Calculated properties

Compound; Space group; System; Functional; G [GPa]; Elastic modulus (E) [GPa]; experiment
Re4Zn3Si5O6N10; R3m; non-spin-polarized; r2SCAN meta-GGA; 125; 325; -
Sn2Hf3S8; Pbam; -; r²SCAN+rVV10; 19; 45; -
Al2Te3; C2/m; -; r²SCAN+D4; 8; 19; -
TiTaVIr3Ge2Bi; Cm; -; r2SCAN meta-GGA; 68; 181; -
R-Nb2O5; -; -; r²SCAN+rVV10; 55; 149; "Nb2O5 (P2/m): shear modulus 58.5 GPa (polycrystal, 295 K, sonic resonance); Nb2O5 (phase not stated): Young's modulus 180 GPa (298 K)"
La2CuSe4O12; P21/c; -; r²SCAN+U+rVV10; 20; 53; -
WMgO4; Cmcm; -; r²SCAN+U; 45; 109; -
NbZr2C3; C2/m; -; r2SCAN meta-GGA; 191; 460; -
ReB3; P-3m1; -; r2SCAN meta-GGA; 260; 620; -
BN; P63/mmc; -; r2SCAN meta-GGA; 90; 219; "Young's modulus 85.91 GPa (hexagonal, ceramic, 296 K, hot-pressed, anisotropic, parallel direction); BN (zincblende, F-43m): shear modulus 410 GPa (ceramic, resonance ultrasound spectroscopy with micromechanics correction)"
ordered W0.75Mo0.25S2; P-6m2; -; r²SCAN+rVV10; 42; 103; -
Ba2Sc8Ir5Cu3; I4/mmm; -; r2SCAN meta-GGA; 23; 55; -
InTiRh2; C2/m; -; GGA-PBEsol; 74; 198; -
Pt6Ir2V; P-31m; -; r2SCAN meta-GGA; 106; 281; -
LaPd3Au2; P6/mmm; -; r2SCAN meta-GGA; 49; 132; -
K3La2V3O12; Ia-3d; -; r2SCAN meta-GGA; 25; 66; -
SnPdF8; P-1; -; r²SCAN+rVV10; 20; 49; -
GeTa2O6; P-1; -; r2SCAN meta-GGA; 72; 179; -
ReCu2Cl6; R-3; -; r²SCAN+rVV10; 12; 30; -
BeCN2; Pna21; -; r2SCAN meta-GGA; 309; 705; -
PaB2C; R-3m; -; r2SCAN meta-GGA; 136; 335; -
Al4MgGeN6; P21; -; r2SCAN meta-GGA; 117; 292; -
CaHf7C4N4; R3m; -; DFT-LDA; 195; 465; -
CsGa4O4H3F8; Pm; -; r2SCAN meta-GGA; 55; 137; -